{"formula": "URuGa5", "sg": "P4/mmm", "case": "+3.6% shear strain between [110] and [001]", "xc": "DFT (LDA)", "remark": "not the ground state", "net magnetization [Bohr magnetons per atom]": 0.17}
{"formula": "ZrNbSe2Te2", "sg": "P-3m1", "case": "on the lattice of ZrTiSe2Te2", "xc": "rev-vdW-DF2", "bulk elastic modulus [GPa]": 40}
{"formula": "PbGeIn2F10", "sg": "C2", "xc": "MGGAC", "electron band mass [m_0]": 0.62}
{"formula": "tetragonal Ca2Co3As4", "sg": "P4mm", "xc": "LAK", "net magnetization [Bohr magnetons per atom]": 0.35}
{"formula": "monoclinic Pb7SnS6Se2", "sg": "C2/m", "case": "-1.5% (100) biaxial strain", "xc": "DFT-PBEsol", "strain energy [meV atom⁻¹]": 2.593, "average in-plane normal stress (+ tensile, − compressive) [GPa]": -1.083}
{"formula": "monoclinic FeV2S4", "sg": "C2/m", "xc": "PBEsol+DMFT", "theoretical electronic band gap [eV]": 0.00}
{"formula": "orthorhombic Mo2WCo5Ni4", "sg": "Pmm2", "case": "under 4 GPa pressure", "xc": "DFT-PBEsol", "DOS within ~0.4 eV of E_F [states/eV per atom]": 1.108}
{"formula": "monoclinic Rb2PdSSe", "sg": "Cm", "xc": "DFT-HSE06", "calculated density [g/cm^3]": 4.566, "average nearest-neighbour interatomic distance [Å]": 2.820, "unit cell dimension a [Å]": 13.48, "b [Å]": 10.06, "cell parameter along the c axis [Å]": 8.410, "β (conventional cell) [degrees]": 97.75}
{"formula": "C6H4S4", "sg": "P21/c", "case": "at 1.5 GPa", "xc": "rVV10", "volume per atom [Å^3/atom]": 12.6, "lab value": "C6H4S4 (P21/c) at ambient pressure: volume = 13.96 Å³/atom (150 K, diffraction)"}
{"formula": "tetragonal Na2CuPS4", "sg": "I-42m", "xc": "DFT-PBEsol", "onset of the high-absorption region (α ≥ 10/μm) [eV]": 1.923, "R at 589 nm [%]": 27.55, "refractive index at 589 nm": 2.922, "k at 589 nm": 0.866, "refractive index at 193 nm": 2.152, "k at 193 nm": 1.067}
{"formula": "orthorhombic AgHgSI", "sg": "Pmma", "case": "+1.6% (001) biaxial strain", "xc": "GW (G0W0@r²SCAN)", "theoretical minimum direct band gap [eV]": 2.465}
{"formula": "CaRu2BPb2", "sg": "P4/mmm", "xc": "DFT-PBEsol", "bulk elastic modulus [GPa]": 104}
{"formula": "cubic Pb2ScTaO6", "sg": "Fm-3m", "xc": "DFT-HSE06", "formation energy per atom [eV atom⁻¹]": -2.44}
{"formula": "monoclinic HfZrB", "sg": "P2/m", "case": "-0.8% (001) biaxial strain", "xc": "DFT-r2SCAN", "DOS within ~0.4 eV of E_F [states/eV per atom]": 0.563, "strain energy [meV atom⁻¹]": 2.179, "average in-plane normal stress (+ tensile, − compressive) [GPa]": -2.644}
{"formula": "UBi2O6", "sg": "P-3m1", "xc": "r²SCAN+D4", "harmonic average of the effective mass of holes over crystal directions [m_0]": 1.382}
{"formula": "monoclinic SnSbSe2", "sg": "P21/m", "xc": "DFT (LDA)", "DOS within ~0.2 eV of E_F [states/eV per atom]": 0.172}
{"formula": "monoclinic GaP5", "sg": "C2/c", "case": "under 6 GPa pressure", "xc": "HSE06+D3(BJ)", "DOS within ~0.4 eV of E_F [states/eV per atom]": 0.189}
{"formula": "monoclinic Ca2Ag7AuP4", "sg": "Pm", "case": "-2.4% (001) biaxial strain", "xc": "mBEEF", "DOS within ~0.4 eV of E_F [states/eV per atom]": 0.167}
{"formula": "C5H8N4O4", "sg": "Cc", "xc": "rVV10", "electron band mass [m_0]": 4.30}
{"formula": "monoclinic PbRuO3", "sg": "P21/m", "case": "under 8 GPa pressure", "xc": "DFT (LDA)", "theoretical minimum direct band gap [eV]": 0.511}
{"formula": "orthorhombic KZn2F5", "sg": "Immm", "xc": "PET-MAD-S 1.6 (machine-learned potential)", "formation energy per atom [eV atom⁻¹]": -2.68}
{"formula": "orthorhombic Ta3VRh2", "sg": "Fmm2", "xc": "HISS", "volume per atom [Å^3/atom]": 16.2}
{"formula": "rhombohedral Ba3Mo2O9", "sg": "R-3m", "xc": "PET-OMat-S (machine-learned potential)", "remark": "without LO-TO splitting", "highest optical phonon frequency at Γ [cm^-1]": 771}
{"formula": "BaF2", "sg": "P4/nmm", "case": "-1.5% uniaxial strain along [110]", "xc": "PET-OMat-S (machine-learned potential)", "strain energy [meV atom⁻¹]": 0.433, "σ (uniaxial, tension positive) [GPa]": -0.487}
{"formula": "monoclinic C8H6Se2", "sg": "P21/c", "xc": "rVV10", "volume per atom [Å^3/atom]": 12.0}
{"formula": "cubic NaBaTiBiO6", "sg": "F-43m", "case": "+1% (001) biaxial strain", "xc": "DFT-PBEsol", "remark": "doubtful", "harmonic average of the effective mass of holes over crystal directions [m_0]": 1.291}
{"formula": "triclinic C18H12P4", "sg": "P-1", "case": "under 3 GPa pressure", "xc": "rVV10", "remark": "doubtful: the cell isn't fully relaxed", "volume per atom [Å^3/atom]": 10.5}
{"formula": "BaHgP", "sg": "P63/mmc", "xc": "DFT-PBEsol", "formation energy per atom [eV atom⁻¹]": -0.62}
{"formula": "cubic CaLaAuZn", "sg": "F-43m", "xc": "DFT-PBEsol", "lowest zone-center optical phonon frequency (negative if imaginary) [cm^-1]": 63.74}
{"formula": "orthorhombic HfV2C2", "sg": "Immm", "case": "cell parameters taken from TiV2C2", "xc": "DFT-PBEsol", "DOS within ~0.2 eV of E_F [states/eV per atom]": 0.359}
{"formula": "SrCaZr3O8", "sg": "Cm", "xc": "r²SCAN+rVV10", "electron band mass [m_0]": 1.17}
{"formula": "trigonal Hf2NbSe3Te3", "sg": "P3m1", "case": "-1% (0001) biaxial strain", "xc": "MS-PBEl", "DOS within ~0.2 eV of E_F [states/eV per atom]": 0.430}